- vacancy-ordered double perovskite SnRb2Br6 [No. 225], biaxial ε_∥ = -1.5%, (001) plane: HSE06@PBE computed bandgap energy 2.2 eV
- GaLaO3 [No. 221]: HSE06@PBE computed bandgap energy 5.0 eV [experiment: GaLaO3 (Pnma): band gap = 4.4 eV]